Computed values

1. Ba2V2Te2O11 (P2_1/m): BLYP ΔH_f -2.27 eV/atom
2. KPb2Cl5 (P2_1/c): SCAN, Reuss's bound, as under hydrostatic pressure (remark: it relaxed far from the starting structure) bulk modulus B 24 GPa
3. LaNi12B6 (Cmc21): PBE0 average volume per atom 10.1 A^3/atom; vs experimental value: volume = 10.37 Å³/atom (diffraction)
4. CaSi2B2O8 (Pnma): B3LYP (remark: of the electrons alone, at long wavelengths) index of refraction 1.61, double refraction 0.00579; vs experimental value: refractive index = 1.633 (danburite, at 589 nm), size of the birefringence = 0.006 (danburite, single crystal, at 589 nm)
5. TiMn2 Laves phase: r2SCAN+D4 (remark: in its own antiferromagnetic order) total magnetic moment per atom 0.00 μ_B/atom
6. Na3Sn2ClF6 (R-3c): r2SCANh unit cell dimension a 5.714 Å, c lattice constant 43.000 Å; vs experimental value: a = 5.741, c = 43.503 Å (296 K, X-ray diffraction)
7. Rb4Ge(P2Se6)2 (Pca2_1): r2SCAN0 calculated minimum direct band gap 3.37 eV
8. Y3Ga5O12 (Ia-3d): vdW-DF2 aggregate shear modulus 76.1 GPa, isotropic Young's modulus 194 GPa, isotropic transverse contraction ratio 0.272, elastic stiffness c11 234 GPa, elastic stiffness c12 95.0 GPa, elastic stiffness c13 95.0 GPa; vs experimental value: shear modulus = 92 GPa (garnet, single crystal, average from measured elastic constants, Brillouin scattering), Young's modulus = 235 GPa (garnet, single crystal, average from measured elastic constants, Brillouin scattering), Poisson's ratio = 0.28 (garnet, single crystal, average from measured elastic constants, Brillouin scattering), C11 = 290 GPa (garnet), C12 = 116 GPa (single crystal)